compound	symmetry	method	remark	highest Γ-point phonon frequency [cm^-1]	measured
CaNb2O6	P-3	HSE06	without LO-TO splitting	797	CaNb2O6 (Pbcn): highest zone-centre phonon = 904 cm⁻¹ (powder, FT-Raman at room temperature)
stibioclaudetite (SbAsO3)	P21/c	HSE06+D3	without LO-TO splitting	828	-